[hybrid DFT (HSE06)] Cd6S4SeTe [R3, #146], indium on the cadmium site (next to 3 S and 1 Se), substituted fraction x = 1/12: theoretical largest eigenvalue gap in the neighborhood of the Fermi level = 0.990 eV, theoretical HOMO-LUMO gap = 0.000 eV
[WC] MgCd2Zn4S7 [Cm], neutral S vacancy (site 3 of 7), 28-atom cell: theoretical largest eigenvalue gap in the neighborhood of the Fermi level = 1.621 eV, theoretical HOMO-LUMO gap = 1.621 eV
[hybrid DFT (HSE06)] CaLa2RuO6 [P21/c, #14], silver on the calcium site, substituted fraction x = 1/4 (remark: doubtful): theoretical largest eigenvalue gap in the neighborhood of the Fermi level = 0.742 eV
[DFT (LDA)] Ge3Si5 [P-4m2, #115], phosphorus on the silicon site (next to 2 Ge and 2 Si), substituted fraction x = 1/20: theoretical largest eigenvalue gap in the neighborhood of the Fermi level = 0.252 eV, theoretical HOMO-LUMO gap = 0.000 eV
[DFT (r2SCAN)] InGaAlSb3 [Cm, #8], neutral gallium vacancy, supercell size: 36 atoms: theoretical largest eigenvalue gap in the neighborhood of the Fermi level = 0.651 eV, theoretical HOMO-LUMO gap = 0.000 eV
[HSEsol] macedonite (PbTiO3): theoretical largest eigenvalue gap in the neighborhood of the Fermi level = 2.909 eV, theoretical HOMO-LUMO gap = 2.909 eV
[DFT (r2SCAN)] InAl5As5Sb [Pm, #6]: theoretical largest eigenvalue gap in the neighborhood of the Fermi level = 1.138 eV, theoretical HOMO-LUMO gap = 1.138 eV
[Hartree-Fock] CoAsO4 [Pnc2]: theoretical largest eigenvalue gap in the neighborhood of the Fermi level = 14.59 eV, theoretical HOMO-LUMO gap = 14.59 eV
[DFT-PBEsol] MgSiO3 post-perovskite, titanium on the magnesium site, substituted fraction x = 1/10: theoretical largest eigenvalue gap in the neighborhood of the Fermi level = 3.981 eV, theoretical HOMO-LUMO gap = 0.194 eV [experimental value: undoped MgSiO3 (enstatite, Pbca): band gap = 8.8 eV (300 K, normal-incidence specular reflectance)]
[B1WC] Ta2O5 [Pmmn, #59]: theoretical largest eigenvalue gap in the neighborhood of the Fermi level = 3.694 eV, theoretical HOMO-LUMO gap = 3.694 eV [experimental value: Ta2O5 (Amm2): band gap = 4.0 eV (powder, diffuse reflectance)]
[AM05] Ga4AlAsSb4 [Imm2, #44], neutral arsenic-on-gallium antisite defect (site 2 of 4), supercell size: 50 atoms (remark: doubtful: the k-points may have missed a band edge, or a crossing of bands): theoretical largest eigenvalue gap in the neighborhood of the Fermi level = 0.228 eV, theoretical HOMO-LUMO gap = 0.228 eV
[DFT (r2SCAN)] AgHgSBr [Pmma, #51]: theoretical largest eigenvalue gap in the neighborhood of the Fermi level = 1.672 eV, theoretical HOMO-LUMO gap = 1.672 eV